Simulation summary

Ni3Cu [C2/m] / PBEsol / DOS within ~0.4 eV of E_F: 1.251 states/eV per atom / degree of spin polarisation around E_F: -60.04 % / maximum site-projected spin moment: 0.669 μB
rocksalt sodium iodide, neutral vacant I site, 32-atom cell, Na-rich growth conditions / r2SCAN / defect formation energy: 0.82 eV
Cu3NbSe3S [R3m] / PBE / mass per unit volume: 5.020 g/cc / mean nearest-neighbour (NN) spacing: 2.380 Å / unit-cell parameter a: 7.955 Å / unit cell dimension c: 10.01 Å / mean interatomic distance between sulfur and its 4 nearest neighbouring atoms: 2.336 Å / mean interatomic distance between selenium and its 4 nearest neighbouring atoms: 2.478 Å
SiGe(001) [Pmma], hydrogen-terminated film, 22.4 Å thick / PBE / calculated min. direct gap: 0.719 eV
alpha-Zr [P63/mmc] / PBEsol / average volume per atom: 22.5 Å3/atom [observed: volume = 23.28 Å³/atom (diffraction)]
MnSb4, slab model of the (110) surface, approx. thickness 8 Å, P instead of the outermost Sb / PBE / work function φ: 4.78 eV
TaNbS4 [P-6m2], neutral antisite Nb on the Ta sublattice, 24-atom cell, μ_i = μ_i(pure element) / PET-OMat-S (machine-learned potential) (remark: doubtful: it includes the strain energy of another functional's geometry) / defect formation energy: 0.09 eV
Ga3Al2Sb5, slab model of the (11-20) surface, ~9 Å thick ({110} of the parent cubic lattice), outermost Sb replaced by P / PW91 / CBM depth below vacuum: 4.39 eV
C54 titanium disilicide [Fddd] / PBEsol / average volume per atom: 13.8 Å3/atom [observed: volume = 14.14 Å³/atom (diffraction)]
Bi2O2Se (bismuth oxyselenide) [I4/mmm], (101) surface, d_slab = 7.4 Å / PBEsol / CBM depth below vacuum: 3.09 eV
Nb2STe2Se, nanosheet / HSE03 / work function φ: 5.16 eV
BiSbTe3 [R-3m], nanosheet, layer count 2 / r2SCAN+D4 / directional harmonic mean hole mass ⟨1/m_h*⟩⁻¹: 0.454 mₑ
Sr3Zr2SnO9 [Cmmm] / PBE (remark: doubtful) / directional harmonic mean hole mass ⟨1/m_h*⟩⁻¹: 1.236 mₑ
Si5CGe4 [Imm2] / r2SCAN (remark: doubtful: it includes the strain energy of another functional's geometry) / formation energy per atom: 0.14 eV atom⁻¹
BaMn2P2 [I4/mmm], (101) surface, 7.2 Å film / PBEsol / net spin moment: 0.84 μB per atom
NaSi2N3 [Cm], neutral N vacancy (5-fold site), 36-atom cell, from the pure elements / PET-OMat-S (machine-learned potential) / defect formation energy: 4.07 eV
ZrPtS2Se2 [Pm] / r2SCAN+D3(BJ) / unit-cell parameter a: 5.869 Å / b: 3.678 Å / unit cell dimension c: 6.066 Å / mass per unit volume: 6.452 g/cc / mean nearest-neighbour (NN) spacing: 2.476 Å / conventional unit cell angle β: 92.07 °
Mg4Ta2Se9 [P-3c1] / HSE06@PBE / calculated widest DOS gap near the Fermi level E_F: 1.336 eV / calculated gap between the highest occupied and lowest unoccupied levels: 1.336 eV
Cd5S2SeTe2 [Cm], neutral vacant S site (site 2 of 2), 30-atom cell, μ_i = μ_i(pure element) / PBE (remark: doubtful: it includes the strain energy of another functional's geometry) / defect formation energy: 2.46 eV
fluorite-type nickel disilicide(110), d_slab = 7.6 Å / PBEsol / DOS within ~0.2 eV of E_F: 0.266 states/eV per atom
NbTaC2(110) [P4/mmm], d_slab = 6.7 Å / PBEsol / work function φ: 3.51 eV
Ga3AlP4 [Pmm2], Sn substitutional on Ga (site 2 of 2), 1 out of 12 / PBEsol / calculated widest DOS gap near the Fermi level E_F: 1.466 eV / calculated gap between the highest occupied and lowest unoccupied levels: 0.000 eV
fcc lithium metal(001), d_slab = 12.9 Å / PBE / work function φ: 3.18 eV [observed: Li (bcc, Im-3m): work function = 2.9 eV (polycrystal, field emission)]
InGaAsSb [Pmm2], (010) surface, 6.6 Å film / PBE / surface energy σ: 0.44 J m⁻²
NaLiCu2O4 [P-1] / r2SCAN+D3(BJ)-ATM / directional harmonic mean hole mass ⟨1/m_h*⟩⁻¹: 2.632 mₑ / polycrystalline shear modulus in the Voigt-Reuss-Hill approximation: 45.60 GPa / Hill-averaged Young's modulus: 115.9 GPa / highest zone-center phonon frequency of the computed cell: 679.1 cm^-1 / formation energy referenced to the C2/m phases of NaCuO2 and LiCuO2: 23.06 meV per atom / Poisson's ratio ν_H in the Hill approximation: 0.270
Hf2ZrS6, nanosheet / PBEsol / ionization potential: 6.32 eV
GaAl3(100) [P21/m], d_slab = 6.6 Å / PBEsol+D3(BJ) (remark: doubtful: it includes the strain energy of another functional's geometry) / surface energy σ: 1.21 J m⁻²
Si6GeC5 [Pm] / PET-OMat-S (machine-learned potential) / average volume per atom: 12.5 Å3/atom
HfZrSi2O8 [Pm] / r2SCAN+D3(BJ) / formation energy per atom: -3.25 eV atom⁻¹
AgSe [C2/c], (010) surface, 4.1 Å film / LDA / surface energy σ: 0.83 J m⁻²
TiMoC(11-20) [P3m1], d_slab = 7.5 Å / PBEsol / DOS within ~0.2 eV of E_F: 0.767 states/eV per atom
GeSn3O8 [P2/m] / PBEsol / formation energy per atom: -1.71 eV atom⁻¹